{"compound": "spinel MnCr2O4", "method": "r²SCAN+U", "frequency-pressure slope of the highest phonon mode [cm-1/GPa]": 4.3, "mode Grüneisen parameter γ(ω_max)": 1.18, "minimum mode Grüneisen parameter for frequencies at or above 50 cm-1": -0.59, "modulus of volume elasticity [GPa]": 187, "measured": "bulk modulus 199.2 GPa (powder, synchrotron XRD in diamond-anvil cell to 9 GPa)"}